{"formula": "KHg2AlS4", "sg": "I222", "xc": "DFT-r2SCAN", "mean atomic volume [A^3/atom]": 26.1}
{"formula": "ScNi5", "sg": "F-43m", "case": "+1.6% biaxial strain in the (111) plane", "xc": "DFT (LDA)", "mean atomic volume [A^3/atom]": 11.8, "experiment": "unstrained ScNi5 (P6/mmm): volume 12.34 Å³/atom (diffraction)"}
{"formula": "hexagonal MgZnO2", "sg": "P63mc", "case": "at p = 9 GPa", "xc": "DFT-PBEsol", "mean atomic volume [A^3/atom]": 11.2}
{"formula": "trigonal ZrTaSnS6", "sg": "P3m1", "xc": "HSE06+D3(BJ)", "mean atomic volume [A^3/atom]": 20.3}
{"formula": "MnNbAl", "sg": "P63/mmc", "xc": "DFT-r2SCAN", "mean atomic volume [A^3/atom]": 15.7}
{"formula": "rhombohedral KNaO6At2", "sg": "R3", "xc": "PET-MAD-S 1.6 (machine-learned potential)", "mean atomic volume [A^3/atom]": 16.6}
{"formula": "monoclinic Al2GaB2P5", "sg": "Cm", "case": "+1.5% [010] uniaxial strain", "xc": "DFT-HSE06", "mean atomic volume [A^3/atom]": 16.7}
{"formula": "monoclinic InGa2AlAs4", "sg": "C2/m", "xc": "DFT-HSE06", "mean atomic volume [A^3/atom]": 19.9}